When Cu9AuSn2 [#123] (keeping the Pd9AuSn2 lattice) is calculated with r2SCAN, the B0 is 46 GPa. We ran OFR2 on Ti4AlC2Se [P-6m2] and found that its formation energy per atom is -1.00 eV/atom. When Hf2V3Os [#166] is calculated with MACE-MPA-0 (machine-learned potential), the shear modulus (VRH average) is 56.83 GPa, the Hill-averaged Young's modulus is 153.7 GPa, the elastic stiffness constant C11 is 240.0 GPa, the elastic stiffness constant C12 is 133.8 GPa, the elastic stiffness constant C13 is 134.1 GPa and the elastic stiffness constant C33 is 275.3 GPa. When PdNiIn2 [#156] is calculated with PBEsol, the density is 9.191 g/cm³, the average nearest-neighbour interatomic distance is 2.610 Å, the lattice parameter a is 3.142 Å, the unit cell dimension c is 8.343 Å and the ⟨dNN⟩ (Pd site, 12-fold coordination) is 2.894 Å. When MoTiS2Te2 [#187] is calculated with rev-vdW-DF2, the net magnetization is 0.03 Bohr magnetons per atom. When SrMgAg2In2 [#164] is calculated with PBEsol, the volume is 24.1 Å³/atom. Experiment gives S (C2/c) at ambient pressure a volume of 25.31 Å³/atom (163 K, diffraction). We ran LDA on S [#15] (at a pressure of 6 GPa) and found that its volume is 18.0 Å³/atom. We ran PBEsol on Sc3Au2Ag [#123] and found that its formation energy per atom is -0.66 eV/atom. We ran PET-OMat-S (machine-learned potential) on KCo2S2 [#139] (remark: doubtful: it relaxed to a cell whose proportions differ from the given one's by over 8%) and found that its formation energy per atom is -0.64 eV/atom. When Ga2SnI6 [#146] is calculated with HSE06+D3, the volume is 42.8 Å³/atom. When Pt3ZrTeSe7 [#156] (at a pressure of 1 GPa) is calculated with r2SCAN, the D(E) averaged from about 0.4 eV below to about 0.4 eV above EF is 0.259 states/eV per atom. When Ti3Cu [#221] (+1% (110) biaxial strain, out-of-plane dimension fixed) is calculated with rSCAN, the D(E) averaged from about 0.2 eV below to about 0.2 eV above EF is 1.582 states/eV per atom and the average band velocity magnitude at EF is 1.645 10⁵ m/s. We ran PBEsol on Cs2Ag2HfSe4 [#21] and found that its electron band mass is 0.30 mₑ. We ran LDA on GeSeTe [#71] (at a pressure of 3 GPa) and found that its volume is 26.9 Å³/atom. Experiment gives Cu2ZnGeS4 (Pmn21) a smallest direct gap of 2.38 eV (300 K, electrolyte electroreflectance). We ran r2SCAN0 on Cu2ZnGeS4 [#40] and found that its calculated Eg^dir is 2.443 eV. We ran HSE06 on Cs2MnF5 [#123] (+1.5% (001) biaxial strain, out-of-plane dimension fixed) (remark: not the ground state) and found that its calculated electronic band gap is 3.19 eV.